DFT results

compound; symmetry; system; experiment; functional; remark; result
intermetallic Mo₆PtAl; Pm3̄, no. 200; +2% uniaxial strain along [001]; -; EAM (force field); -; average volume per atom 16 Å^3/atom
AlB2-type scandium diboride; -; +1% uniaxial strain along [11-20]; -; SevenNet-l3i5 (machine-learned potential); without LO-TO splitting; maximum zone-center phonon frequency (no LO-TO splitting) 578 1/cm
CaCr4S8; R-3m; spins ferromagnetic; -; DFT (LDA); -; formation enthalpy -1.0 eV per atom
titanium niobium nitride Ti₃NbN₄; P4/mmm, no. 123; -; -; GFN1-xTB (tight binding); -; minimum optical phonon frequency ω_min at the Γ point (imaginary modes negative) 117.7 1/cm
OsNBr; P6̄m2, no. 187; -; -; MACE-MPA-0 (machine-learned potential); doubtful: it includes the strain energy of another functional's geometry; formation enthalpy 1.0 eV per atom
Cd₃Pb₂SiCl₁₈; -; nanosheet, on the lattice of Zn3Pb2SiCl18; -; HSE06@PBE; -; computed energy gap 2.8 eV
titanium niobium nitride Ti₂NbN₃; P3̄m1, no. 164; +1.2% biaxial strain in the (0001) plane; -; DFT-PBE; -; average volume per atom 10 Å^3/atom
TiGeSi; F222, no. 22; -0.5% biaxial strain in the (001) plane; -; MACE-MPA-0 (machine-learned potential); -; average volume per atom 15 Å^3/atom
intermetallic CoNi₂Cu₃Sn₂; Pm, no. 6; -; -; DFT-PBEsol; -; "a-axis length 4.699 Å; unit-cell parameter b 4.239 Å; lattice constant c 5.208 Å; crystallographic density Dx 9.675 g/cc; mean nearest-neighbour (NN) spacing 2.566 Å; angle between the a and c axes of the conventional cell 90.72 deg"
ordered CuIn₀.₅Al₀.₅O₂; C2/m, no. 12; -0.5% biaxial strain in the (001) plane; -; DFT-HSE06; -; computed energy gap 2.4 eV
α-Ti; P63/mmc; +1% uniaxial strain along [1-100]; unstrained Ti (P63/mmc): volume 17.66 Å³/atom (diffraction); MEAM (force field); -; average volume per atom 18 Å^3/atom
InSbTe2; I4/mcm; -; -; DFT-PBE; doubtful: it includes the strain energy of another functional's geometry; formation enthalpy 0.0 eV per atom
MgMnBr4; -; sheet; -; HSE03; -; largest single-site spin moment (m_max) 4.529 Bohr magnetons
ordered Cd₀.₈Hg₀.₂Te; I4̄, no. 82; -; -; DFT-PBE; -; formation enthalpy -0.4 eV per atom
CSi₅N₈; I4̄, no. 82; -1.5% uniaxial strain along [001]; -; PET-OMat-S (machine-learned potential); -; average volume per atom 9 Å^3/atom
Pb3TiO5; I4/mcm; -; -; PBE+U; -; computed minimum direct band gap 1.759 eV